Simulation summary

According to r²SCAN+rVV10, SrV4O9 in P4/n has a cell volume per atom of 12.7 A^3/atom. Experiment gives it a volume of 13.19 Å³/atom (diffraction).
According to DFT-r2SCAN, TaTi4ZrN8 in Amm2, #38 has a cell volume per atom of 10.2 A^3/atom.
According to r²SCAN+rVV10, MnAsSe4 in C2/m, #12 has a cell volume per atom of 22.2 A^3/atom.
According to HSEsol, Cd8Hg3CaS12 in P1, #1 has a cell volume per atom of 25.1 A^3/atom.